Calculated properties

Compound & Space group & Case & Theory & Remark & ω$_{max}$(Γ) [cm-1] & measured \\
\hline
LiZrBi & No. 129 & - & r2SCAN meta-GGA & without LO-TO splitting & 286 & - \\
cesium hexafluorobromate & No. 166 & - & GGA-PBEsol & without LO-TO splitting & 553 & CsBrF6 (R-3): highest zone-centre phonon = 562 cm⁻¹ (powder, Raman) \\
bismuth selenochloride & No. 186 & - & rVV10 & without LO-TO splitting & 204 & - \\
In3GaAs2Sb2 & C2/m & - & GGA-PBEsol & without LO-TO splitting & 159 & - \\
Na$_{4}$Be$_{4}$AsP$_{3}$ & No. 107 & under an applied pressure of 3 GPa & r2SCAN meta-GGA & without LO-TO splitting & 607 & - \\
Li$_{2}$TlGaSe$_{4}$ & No. 82 & - & GGA-PBEsol & without LO-TO splitting & 367 & - \\
BeS$_{2}$ & No. 205 & - & GGA-PBEsol & without LO-TO splitting & 500 & - \\
WAg$_{2}$Cu & No. 123 & - & GGA-PBEsol & without LO-TO splitting & 205 & - \\
CuAgZnGeS$_{4}$ & No. 82 & [110]–[001] shear strain: +1.12% & HSE06 hybrid DFT & without LO-TO splitting & 380 & - \\
In6P2As3Sb & P-4m2 & - & r2SCAN meta-GGA & without LO-TO splitting & 310 & - \\
Cu5Ge & R32 & - & GGA-PBEsol & without LO-TO splitting & 249 & - \\
Pb$_{2}$Nb$_{2}$O$_{7}$ & No. 36 & - & r2SCAN meta-GGA & without LO-TO splitting & 852 & - \\
methane & No. 217 & under an applied pressure of 1.5 GPa & rVV10 & without LO-TO splitting & 3087 & - \\
Sc2AgSn & Fm-3m & - & r2SCAN meta-GGA & without LO-TO splitting & 208 & - \\
LiSeSbS & Pm & on the lattice of LiSeAsS & HSE06 hybrid DFT & without LO-TO splitting & 360 & - \\
chalcopyrite silver gallium selenide & No. 122 & under an applied pressure of 6 GPa & r2SCAN meta-GGA & without LO-TO splitting & 278 & AgGaSe2 (I-42d) at ambient pressure: highest zone-centre phonon = 252.1 cm⁻¹ (polarised infrared spectroscopy) \\
CuAl$_{2}$AsTe$_{2}$ & No. 119 & - & HSE06 hybrid DFT & without LO-TO splitting & 374 & - \\
Mg$_{3}$Zn$_{4}$O$_{7}$ & No. 160 & biaxially strained by +1% in the (0001) plane & r2SCAN meta-GGA & without LO-TO splitting & 662 & - \\
MgCd4O5 & I-4 & -2.25% uniaxial strain along [001], other dimensions held & GGA-PBEsol & without LO-TO splitting & 529 & - \\
In$_{4}$N$_{2}$PSb & No. 156 & biaxially strained by -2% in the (0001) plane & CHGNet 0.3.0 (machine-learned potential) & doubtful: it relaxed to a cell whose proportions differ from the given one's by over 8%; without LO-TO splitting & 399 & - \\
TiIrAg2 & P4/mmm & - & PET-OMat-S (machine-learned potential) & without LO-TO splitting & 219 & - \\
TaRuNiAl & No. 216 & - & PET-OMat-S (machine-learned potential) & without LO-TO splitting & 286 & - \\
Sc$_{4}$Au$_{3}$In & No. 166 & under an applied pressure of 3 GPa & HSE06 hybrid DFT & without LO-TO splitting & 233 & - \\
Zn$_{2}$GaPN$_{4}$ & No. 82 & biaxially strained by +3% in the (001) plane & PET-MAD-S 1.6 (machine-learned potential) & without LO-TO splitting & 845 & - \\
SrYAl$_{4}$ & No. 119 & - & GGA-PBEsol & without LO-TO splitting & 400 & - \\
V$_{2}$CAl & No. 166 & - & SevenNet-0 (machine-learned potential) & without LO-TO splitting & 507 & - \\
TaVNi$_{6}$ & No. 65 & - & HSE06 hybrid DFT & without LO-TO splitting & 287 & - \\
W & Pm-3n & +1.5% biaxial strain in the (001) plane, other dimensions held & HSE06 hybrid DFT & without LO-TO splitting & 241 & - \\
CsNCO & No. 160 & - & GGA-PBEsol & without LO-TO splitting & 2207 & - \\
Pd4InGaAl4 & C2/m & - & CHGNet 0.3.0 (machine-learned potential) & doubtful: it relaxed to a cell whose proportions differ from the given one's by over 8%; without LO-TO splitting & 261 & - \\
MgCdSSe & P4/mmm & - & r2SCAN meta-GGA & without LO-TO splitting & 232 & - \\
TiCu2Al & Fm-3m & -1.5% uniaxial strain along [110] & PET-OMat-S (machine-learned potential) & without LO-TO splitting & 294 & - \\